K4CuV5O15Cl (P4): theory against experiment

Volume. Calculations give 16.46 Å³/atom with r²SCAN+U and 16.44 Å³/atom with r2SCAN. Experiment gives 16.40 Å³/atom (diffraction).